Computed values

crystal	space group	system	theory	remark	result	measured
orthorhombic V2WMoSi8	Cmm2	-	DFT-PBEsol	-	computed bandgap 0.00 eV	-
Rb2PtI6	Fm-3m	-	DFT-PBE	-	computed smallest valence-to-conduction band gap at the same k-point 0.536 eV	optical gap 1.33 eV (powder)
rhombohedral PbTiO3	R3m	-2% uniaxial strain along [0001]	DFT-PBE	-	average volume per atom 12.7 Å³ per atom	unstrained PbTiO3 (P4mm): volume 12.67 Å³/atom (158 K, diffraction)
cubic ordered InSb0.25P0.75	P-43m	+4.5% biaxial strain in the (001) plane, other dimensions held	DFT (r2SCAN)	-	E_strain 41.71 meV per atom; direction-averaged in-plane stress σip (positive for tension) 4.830 GPa	-
La2Tl2V3O10	I4/mmm	-	PBE+U	-	formation energy -2.68 eV/atom	-
orthorhombic BaPbTi2O6	Pmm2	-2% uniaxial strain along [001]	DFT-PBE	-	computed bandgap 2.00 eV	-
cubic V2Ni	Fm-3m	at 6 GPa	MEAM (force field)	-	average volume per atom 15.1 Å³ per atom	-
LuScSi2O7	C2	at 8 GPa	DFT (r2SCAN)	-	first-shell Lu bond distance (max.) 2.303 Å; relative volume variation -4.715 %	-
Bi2ZrWO8	C2	-1.2% biaxial strain in the (010) plane	DFT-PBE	-	harmonic average of the effective mass of holes over crystal directions 0.661 m_e	-
tetragonal RuNi	P4/mmm	-	DFT (r2SCAN)	-	lowest q = 0 optical phonon frequency ν_opt (minus sign if imaginary) 184.9 cm-1	-
orthorhombic Ta2O5	Cmmm	-	DFT (LDA)	-	average volume per atom 13.6 Å³ per atom	Ta2O5 (Pmmm): volume 12.73 Å³/atom (diffraction)
trigonal Al3As2P	P3m1	-	DFT-PBE	-	C13 35.90 GPa; C33 144.8 GPa; C44 37.20 GPa; Voigt-Reuss-Hill Poisson ratio ν_VRH 0.256; calculated Vickers hardness (empirical relation) 6.359 GPa; vL (polycrystal) 6.327 km s⁻¹	-
Cu2ZnSnSe4	I-42m	at 6 GPa	MACE-MPA-0 (machine-learned potential)	without LO-TO splitting	top zone-centre optical mode 241 cm-1	Cu2ZnSnSe4 (I-4) at ambient pressure: highest zone-centre phonon 236 cm⁻¹ (powder, Raman)
rock-salt PbTe	-	-	DFT-PBEsol	-	ρ 8.367 g/cm3; mean nearest-neighbour distance 3.215 Å; length of lattice vector a 6.429 Å; mean distance between the tellurium site and the 6 closest atoms 3.215 Å	density 8.16 g/cm³ (altaite, 293 K), a = 6.443 Å (cubic)
orthorhombic TaOS	Pmn2_1	-	DFT-PBEsol	-	computed bandgap 0.00 eV	-
tetragonal Sr2RuZrO6	P4/mmm	at 8 GPa	DFT-PBE	doubtful	spin polarization near the Fermi level -26.19 %; maximum atom-resolved spin moment 1.327 μ_B	-
hexagonal AgCl	P6_3mc	-	DFT-PBEsol	without LO-TO splitting	top zone-centre optical mode 212 cm-1	AgCl (Fm-3m): highest zone-centre phonon 105 cm⁻¹ (290 K, far-infrared reflection)
monoclinic Al7N2P3As2	Cm	-	GFN1-xTB (tight binding)	-	average volume per atom 18.4 Å³ per atom	-
cubic ordered Al0.75Ga0.25As	P-43m	+1.5% biaxial strain in the (111) plane	SevenNet-l3i5 (machine-learned potential)	-	average volume per atom 24.2 Å³ per atom	-
orthorhombic ordered VSe0.5S0.5	Pmmn	+1.6% biaxial strain in the (010) plane, other dimensions held	PET-OMAD-S (machine-learned potential)	-	E_strain 6.242 meV per atom; direction-averaged in-plane stress σip (positive for tension) 4.196 GPa	-
wurtzite ZnS	P63mc	started as wurtzite	Stillinger-Weber (force field)	-	total energy with respect to the P63mc structure (form 1) 0.00 meV per atom	-
hexagonal TaMo2N3	P-6m2	-1% uniaxial strain along [0001]	PET-OMat-S (machine-learned potential)	-	average volume per atom 10.3 Å³ per atom	-
rhombohedral Hf2Nb2TiC5	R3m	-	DFT-PBEsol	-	ρ 9.602 g/cm3; mean nearest-neighbour distance 2.227 Å; length of lattice vector a 3.171 Å; lattice constant c 38.78 Å; mean distance between the titanium site and the 6 closest atoms 2.196 Å	-
cubic K2PbBrF6	Fm-3m	-	PET-MAD-S 1.6 (machine-learned potential)	-	formation energy -2.09 eV/atom	-